Calculated properties

ordered In0.5Ga0.5AlO3 (R3, rhombohedral) | GGA-PBE | enthalpy of formation: -2.31 eV per atom
BiO6Ru2Sc (R3, rhombohedral) | GGA-PBE | N(E) within ~0.2 eV of EF: 0.551 states/eV per atom | spin polarisation of the electronic states near the Fermi level: -56.12 % | largest local magnetic moment (spin contribution): 0.750 μB
Br2ClTl3 (P-6m2, hexagonal), under biaxial strain of -1.2% in the (0001) plane | WC | computed direct band gap: 2.037 eV
zinc telluride (P6_422, hexagonal) | DFT-LDA (remark: without LO-TO splitting) | top zone-centre optical mode: 207 cm^-1 [experimental value: ZnTe (zinc blende, F-43m): highest zone-centre phonon 177 cm⁻¹ (single crystal, 300 K, off-resonance Raman)]
Sb4O4SeTe (C2/m) | GGA-PBE | mass density: 6.683 g/cm^3 | average nearest-neighbor distance: 2.309 Å | a: 12.61 Å | cell parameter along the b axis: 3.843 Å | unit-cell edge length c: 8.022 Å | β (conventional cell): 104.4 degrees
Ge2Si (C2/m, monoclinic), pressurized to 8 GPa | Tersoff (force field) (remark: without LO-TO splitting) | top zone-centre optical mode: 555 cm^-1
CuAu-ordered Ga0.5In0.5P (P-4m2, tetragonal), under biaxial strain of +1.6% in the (001) plane | GGA-PBEsol | strain perpendicular to the (001) plane: -1.619 %
YGa2N3 (P-3m1) | PET-MAD-S 1.6 (machine-learned potential) (remark: without LO-TO splitting) | top zone-centre optical mode: 664 cm^-1